Calculated properties

1. ErCd (space group Pm-3m, #221): MACE-MPA-0 (machine-learned potential) volume 26 Å³/atom
2. W3TiS3Se5 (space group P3m1, #156): PBE+D3(BJ) volume 19 Å³/atom
3. WIr (space group P4/mmm, #123): RPBE volume 15 Å³/atom [experimental value: WIr (Pmma): volume = 14.78 Å³/atom (diffraction)]
4. Sr2SnTiO6 (space group P4/mmm, #123): PBEsol volume 13 Å³/atom
5. TiSSe (space group P3m1, #156): rev-vdW-DF2 volume 21 Å³/atom
6. ordered Cd0.25Hg0.5Zn0.25S (space group Cm, #8): PBEsol volume 24 Å³/atom
7. ordered Cu2Sb0.25As0.75 (space group Amm2, #38), under biaxial strain of -1% in the (010) plane: r²SCAN volume 14 Å³/atom
8. barium calcium tungstate (Ba2CaWO6) (space group I4/m, #87): PBEsol volume 15 Å³/atom [experimental value: volume = 14.76 Å³/atom (diffraction)]
9. ScBN2 (space group Pna21): PET-OMAD-S (machine-learned potential) volume 9 Å³/atom
10. CSi9 (space group Cm, #8), -2.4% [001] uniaxial strain: r²SCAN volume 18 Å³/atom
11. In2Ga3AlAs6 (space group P1), +2.4% biaxial strain in the (001) plane: PET-OMAD-S (machine-learned potential) volume 25 Å³/atom
12. Cu2ScAlO4 (space group P-3m1, #164): revPBE volume 12 Å³/atom
13. ordered Hf0.5Ti0.5B (space group Pmc21, #26), +1% [100] uniaxial strain: PBEsol volume 12 Å³/atom
14. ordered Si0.5Ge2.5N4 (space group Pm, #6): PBEsol volume 12 Å³/atom
15. CoNi2Si6 (space group P-3m1): SevenNet-0 (machine-learned potential) volume 13 Å³/atom
16. GaAlP2 (space group R3m): r²SCAN volume 21 Å³/atom